Computed values

According to HSE06@PBE, Cd2Zr2P3Cl3 (space group C2/m) has a calculated bandgap energy of 1.61 eV. At the PBEsol+D3 level, orthorhombic Cd2SnO4 shows a calculated bandgap energy of 0.45 eV. According to AM05, Ga2PBi (space group R3m) has a calculated bandgap energy of 0.00 eV. At the GGA-PBEsol level, the (001) Na4IrO4 surface (space group I4/m) (9.4 Å thin film) shows a calculated bandgap energy of 0.00 eV. At the DFT-LDA level, a (101) film of GeO2 (about 7 Å thick, with Se for the outermost O) shows a calculated bandgap energy of 0.60 eV. At the HSE06@PBE level, the (010) InGaN2 surface (space group Pmc21) (17.7 Å thin film) shows a calculated bandgap energy of 1.29 eV. Experiment gives In0.5Ga0.5N (alloy, wurtzite, P63mc) a band gap of 1.75 eV (film, 295 K, optical absorption). According to r2SCAN+D4, the (10-10) wurtzite AlAs surface (space group P63mc) (17.4 Å thin film) has a calculated bandgap energy of 1.89 eV. Measurements on bulk AlAs (cubic, F-43m) find a band gap of 2.16 eV (indirect). At the r²SCAN level, the (11-20) PbSnSe2 surface (space group R-3m) (8.5 Å thin film) shows a calculated bandgap energy of 1.01 eV. At the WC level, NaLiTa2O6 (space group R32) shows a calculated bandgap energy of 3.02 eV. At the GGA-PBEsol level, the (010) surface of W3Ge2Si4 (space group Fmm2) (20.6 Å film) shows a calculated bandgap energy of 0.00 eV. According to HSE06@PBE, InGaO3 (space group R32) has a calculated bandgap energy of 3.20 eV. In the lab, InGaO3 (β-Ga2O3 type, C2/m) shows a band gap of 3.3 eV (approximate). At the GGA-PBE level, the (100) NaTaO3 surface (space group Cmcm) (10.8 Å thin film) shows a calculated bandgap energy of 3.48 eV. In experiments on bulk NaTaO3 (perovskite, Pnma), the band gap is 4.0 eV (powder, diffuse reflectance).